Computed values

WSi2O6 (001) surface in C2/c, no. 15, 4.8 Å film
functional: BLYP
vacuum work function: 5.0 eV

NbRhAl2 in P4/mmm, (110) surface, 4.1 Å film
functional: DFT (r2SCAN)
vacuum work function: 4.3 eV

LaRh2NiGa4 in R-3m, (10-10) surface, 6.0 Å film
functional: DFT-PBEsol
vacuum work function: 4.0 eV

ZrTaC2 in P4/nmm, (001) surface, 9.1 Å film
functional: DFT-PBEsol
vacuum work function: 3.3 eV

Mg6PtAg2 (10-11) surface in P-3m1, no. 164, 11.0 Å film
functional: hybrid DFT (HSE06)
vacuum work function: 3.3 eV

CsHg2GaSe4, (001) film, about 9 Å thick (on the ordered crystal's own axes), with Cu for the outermost Hg
functional: hybrid DFT (HSE06)
remark: doubtful: a missing or small moment may come from starting with too little spin, or none
vacuum work function: 5.9 eV

ZrRh8Sb2 (001) surface in Immm, no. 71, 18.2 Å film
functional: HSEsol
vacuum work function: 5.0 eV

CePd2Si2, (100) film, about 8 Å thick, with La for the outermost Ce
functional: hybrid DFT (HSE06)
remark: doubtful
vacuum work function: 3.9 eV

V3C, (100) film, about 8 Å thick, with Nb for the outermost V
functional: hybrid DFT (HSE06)
vacuum work function: 4.5 eV

Cu3Ge (copper germanide) in I4/mmm, no. 139, (100)-oriented surface, 7.3 Å film
functional: hybrid DFT (HSE06)
vacuum work function: 4.5 eV
experiment: Cu3Ge (ε1 (orthorhombic), Pmmn): work function = 4.47 eV (film, epitaxial on c-plane sapphire, twinned, average over surface, KPFM)

YCo2BGe, (100) film, about 7 Å thick (on the ordered crystal's own axes), with Cu for the outermost Co
functional: DFT (r2SCAN)
vacuum work function: 3.5 eV

orthorhombic iridium monosilicide (110) surface, 5.6 Å film
functional: DFT (r2SCAN)
vacuum work function: 4.9 eV
experiment: IrSi (Pnma): work function = 5.08 eV (photoemission in UHV)

YAu3Ga2 (110) surface in C2/m, no. 12, 8.5 Å film
functional: DFT-PBEsol
vacuum work function: 4.0 eV

FePtNi2 (100) surface in I4/mmm, no. 139, 7.3 Å film
functional: DFT (r2SCAN)
vacuum work function: 4.7 eV

LaGe (lanthanum monogermanide) in Cmcm, no. 63, (100)-oriented surface, 9.1 Å film
functional: DFT-PBEsol
vacuum work function: 3.3 eV

Ta2BSe2, S-for-Se substitution in a sheet, 1 in 14
functional: DFT (r2SCAN)
remark: doubtful
vacuum work function: 5.3 eV